Simulation summary

PdNi₂Ge₂(010) surface (Pm, No. 6), 9.2 Å film / DFT-PBEsol / surface energy σ 1.59 J/m²
BaAg₃Sn (I4mm, No. 107), Cd_{Ag} (5-fold site), 1 in 15 / DFT-r2SCAN / ΔE_sub -0.32 eV
rhombohedral BaTiO3 (R3m) / DFT-HSE06 / theoretical largest eigenvalue gap in the neighborhood of the Fermi level 3.962 eV / theoretical HOMO-LUMO gap 3.962 eV; vs experiment: BaTiO3 (P4mm): band gap = 3.1 eV (powder, diffuse reflectance)
A15 Mo₃Si (Pm-3n, No. 223), Nb_{Si}, 1 in 8 / r2SCAN+D3(BJ) / ΔE_sub 2.34 eV
In₂GaTeSe₂ (Cm, No. 8), free-standing 2D crystal, 1 layer / DFT (LDA) (remark: doubtful: it includes the strain energy of another functional's geometry) / formation energy per atom -0.39 eV atom⁻¹
Sc₄Ga₃Si (Pmm2, No. 25), Sb_{Si}, 1 in 4 / DFT-r2SCAN / lattice parameter a 3.829 Å / b 4.066 Å / cell length c 10.16 Å / mean dopant-site bond length (CN = 9) 2.915 Å / change in average atomic volume 1.641 %
YSi₃ (I4/mmm, No. 139), Cd_{Y} (site 2 of 2), 1 in 8 / DFT (LDA) (remark: doubtful) / ΔE_sub 3.35 eV
CsLiI2 (Immm) / PET-OMat-S (machine-learned potential) / bulk modulus K 10 GPa